Rh3Cu3Ni2 [#166] was studied in GGA-PBE, where its ΔEf equals 0.19 eV atom⁻¹.

MoFe [P4/mmm] was studied in r²SCAN (remark: doubtful: it includes the strain energy of another functional's geometry), where its ΔEf equals 0.22 eV atom⁻¹.

Within revPBE, Cs2Mg3N2S [#191] (remark: doubtful: it includes the strain energy of another functional's geometry) is found to have a ΔEf of -0.30 eV atom⁻¹.

Within r²SCAN, CdO [#216] is found to have a ΔEf of -1.17 eV atom⁻¹. Measurements on CdO (Fm-3m) find a formation enthalpy of -258.4 kJ/mol, or -1.339 eV/atom (298 K, Kubaschewski thermochemical tables).

In2Ga2NAs3 [#160] was studied in r²SCAN, where its ΔEf equals -0.22 eV atom⁻¹.

Within SevenNet-l3i5 (machine-learned potential), CoPdPt2Ni4 [Pmmm] is found to have a ΔEf of -0.07 eV atom⁻¹.

Hf2CS2 [#139] was studied in DFT-LDA, where its ΔEf equals -0.89 eV atom⁻¹.

Within rev-vdW-DF2, ZrTaInC [P-6m2] (remark: doubtful: it includes the strain energy of another functional's geometry) is found to have a ΔEf of -0.61 eV atom⁻¹.

Within r²SCAN, Na3H6PO7 [R3] (remark: doubtful: it includes the strain energy of another functional's geometry) is found to have a ΔEf of -1.71 eV atom⁻¹.

Within BLYP, IrCu [#166] (remark: doubtful: it includes the strain energy of another functional's geometry) is found to have a ΔEf of 0.11 eV atom⁻¹.

Within PBE+U, SrCa2V2O8 [R-3m] is found to have a ΔEf of -3.00 eV atom⁻¹.

Within DFT-LDA, PdAl2Ge2 [#164] is found to have a ΔEf of -0.14 eV atom⁻¹.

Within r²SCAN, Pb3SSeTe [P3m1] is found to have a ΔEf of -0.61 eV atom⁻¹.

Within PBE+D3(BJ), WMoSe2Te2 [#187] is found to have a ΔEf of -0.35 eV atom⁻¹.

Within GGA-PBE, LaNi8Zn3 [I41/amd] is found to have a ΔEf of -0.21 eV atom⁻¹.

Within PBE+D3(BJ), AlB7P8 [Imm2] is found to have a ΔEf of 0.18 eV atom⁻¹.

Within LAK, Ba2TiSnO6 [#123] (remark: doubtful: it includes the strain energy of another functional's geometry) is found to have a ΔEf of -2.93 eV atom⁻¹.

LiCr2F7 [#15] was studied in PBE+U, where its ΔEf equals -3.08 eV atom⁻¹.

Within GGA-PBEsol, TiW2Ge3Si3 [#8] is found to have a ΔEf of -0.31 eV atom⁻¹.

Within MACE-MPA-0+D3(BJ) (machine-learned potential), CaSnO3 [R3m] is found to have a ΔEf of -2.37 eV atom⁻¹.

Within LAK, Zr2NbCN2 [#44] is found to have a ΔEf of -1.38 eV atom⁻¹.

Within r²SCAN+rVV10, Sb2WO6 [#41] (remark: doubtful: it includes the strain energy of another functional's geometry) is found to have a ΔEf of -1.89 eV atom⁻¹.

Ta3VC2N2 [#156] was studied in GGA-PBEsol, where its ΔEf equals -0.79 eV atom⁻¹.

Within PBE+U, Rb2MnFe3F10 [#2] is found to have a ΔEf of -2.75 eV atom⁻¹.

PtNi2IrGe2Si2 [#6] was studied in GGA-PBEsol, where its ΔEf equals -0.51 eV atom⁻¹.

Within r²SCAN, MnHfO3 [R3c] (remark: not the ground state; doubtful: it includes the strain energy of another functional's geometry) is found to have a ΔEf of -3.11 eV atom⁻¹.

Ti3SSe5 [#156] was studied in r²SCAN+rVV10 (remark: doubtful: it includes the strain energy of another functional's geometry), where its ΔEf equals -1.35 eV atom⁻¹.

Within GGA-PBEsol, wurtzite BeSe [#186] is found to have a ΔEf of -0.80 eV atom⁻¹.

Within GGA-PBE, ScBP2 [#38] (remark: doubtful: it includes the strain energy of another functional's geometry) is found to have a ΔEf of -0.44 eV atom⁻¹.

Within PET-OMAD-S+D3(BJ) (machine-learned potential), In2PAs [#25] is found to have a ΔEf of -0.14 eV atom⁻¹.

Within PET-OMat-S (machine-learned potential), LiAgAuSn [#216] is found to have a ΔEf of -0.30 eV atom⁻¹.

CaZn2Ge2 [#129] was studied in GGA-PBEsol, where its ΔEf equals -0.36 eV atom⁻¹.